Task: estimate the GLLB-SC result for Cd4ZnSe5 in I-4, No. 82 (-2.4% isotropic strain within the (001) plane).
Answer: computed smallest direct gap 1.438 eV

Task: estimate the DFT (r2SCAN) result for Cs2PdHgBr6 in I4/mmm, No. 139.
Answer: computed smallest direct gap 1.187 eV

Task: estimate the HSE06+D3 result for gallium trichloride in P-1, No. 2 (at 8 gigapascals).
Answer: computed smallest direct gap 4.885 eV and median ħω of optical transitions 10.63 eV

Task: estimate the hybrid DFT (HSE06) result for Li4SiGeS6 in Cm, No. 8 (-1.5% isotropic strain within the (001) plane).
Answer: computed smallest direct gap 2.396 eV, strain energy 2.361 meV atom⁻¹ and average in-plane stress (tensile positive) -1.210 GPa

Q: What does DFT (r2SCAN) give for SiGe9 in I-4m2, No. 119?
A: The computed smallest direct gap is 0.642 eV.

Q: What does GLLB-SC give for cadmium germanium phosphide chalcopyrite (+4.5% biaxial strain in (001), no Poisson relaxation)?
A: The computed smallest direct gap is 0.785 eV.
Experiment gives CdGeP2 (chalcopyrite, I-42d) a band gap of 1.72 eV (300 K, direct, undoped).

Q: What does r2SCAN+D3(BJ)-ATM give for C4H20Cl6Ir2O6 in P-1, No. 2 (+1.6% biaxial strain in (001), no Poisson relaxation)?
A: The computed smallest direct gap is 2.501 eV.

Task: estimate the DFT (PBEsol) result for tetragonal magnesium hydride.
Answer: computed smallest direct gap 4.407 eV

Task: estimate the hybrid DFT (HSE06) result for Ga4As3Sb in P-43m.
Answer: computed smallest direct gap 0.781 eV
In the lab, GaAs0.75Sb0.25 (alloy, F-43m) shows a band gap of 1.08 eV (film, 300 K, photoemission).

Q: What does HSEsol give for mercurous bromide in I4/mmm, No. 139 (fixed HgCl cell)?
A: The computed smallest direct gap is 3.399 eV and the reciprocal of the direction-averaged inverse hole effective mass is 0.850 m_0.

Task: estimate the hybrid DFT (HSE06) result for MgCd3Hf4N8 in C2, No. 5 (fixed MgZn3Hf4N8 cell).
Answer: computed smallest direct gap 3.366 eV

Q: What does GLLB-SC give for R-niobium pentoxide in C2/m, No. 12 (-1.2% strain applied along the [001] axis)?
A: The computed smallest direct gap is 5.191 eV.
As measured, unstrained Nb2O5 (orthorhombic, Pbam) has a band gap of 3.5 eV.

Task: estimate the DD-r2SCANH result for Li3PO4 in I-42m.
Answer: computed smallest direct gap 10.95 eV
As measured, Li3PO4 (Pnma) has an optical gap of 8.37 eV (single crystal, 78 K, optical absorption edge at K = 100 cm-1).

Q: What does HSE06+D3 give for C4H8N2O2Se in P-1 (-3% uniaxial strain along [010])?
A: The computed smallest direct gap is 3.462 eV, the reciprocal of the direction-averaged inverse hole effective mass is 3.802 m_0 and the σ_uniaxial (tensile > 0) is -0.237 GPa.

Q: What does DFT (LDA) give for C18H8N4O2 in C2/m, No. 12 (at 0.5 gigapascals)?
A: The computed smallest direct gap is 1.294 eV.

Q: What does LC-ωPBE give for Cu2SiSe3 in Cc, No. 9 (+3% isotropic strain within the (100) plane)?
A: The computed smallest direct gap is 5.845 eV and the median ħω of optical transitions is 10.22 eV.

Q: What does RS-DDH give for Mg2PN3 in Cmc21, No. 36 (-1.2% strain applied along the [010] axis)?
A: The computed smallest direct gap is 6.505 eV.

Q: What does SCAN0 give for MgCd2Zn3S6 in P3m1 (+1% biaxial strain in the (11-20) plane)?
A: The computed smallest direct gap is 3.368 eV.

Q: What does hybrid DFT (HSE06) give for CTe2 in Ibam (started as Ibam)?
A: The computed smallest direct gap is 0.635 eV.

Q: What does PBE0 give for arsenic triselenide in C2/m, No. 12 (+1% strain applied along the [010] axis)?
A: The computed smallest direct gap is 1.611 eV.
In the lab, unstrained As2Se3 (phase not stated) shows a smallest direct gap of 2.2 eV (single crystal, optical absorption and photoconduction).

Task: estimate the HSE06+D3(BJ) result for C2H6Mg in P21/c, No. 14 (fixed C2H6Zn cell).
Answer: computed smallest direct gap 3.841 eV and reciprocal of the direction-averaged inverse hole effective mass 1.855 m_0

Q: What does r2SCAN50 give for HfZrSeO5 in Pm, No. 6?
A: The computed smallest direct gap is 4.595 eV.

Q: What does PBEsol0 give for LiBaAgHfS4 in P-42c, No. 112?
A: The computed smallest direct gap is 3.381 eV and the median ħω of optical transitions is 7.482 eV.

Task: estimate the hybrid DFT (HSE06) result for Sr2UCdO6 in Fm-3m.
Answer: computed smallest direct gap 3.623 eV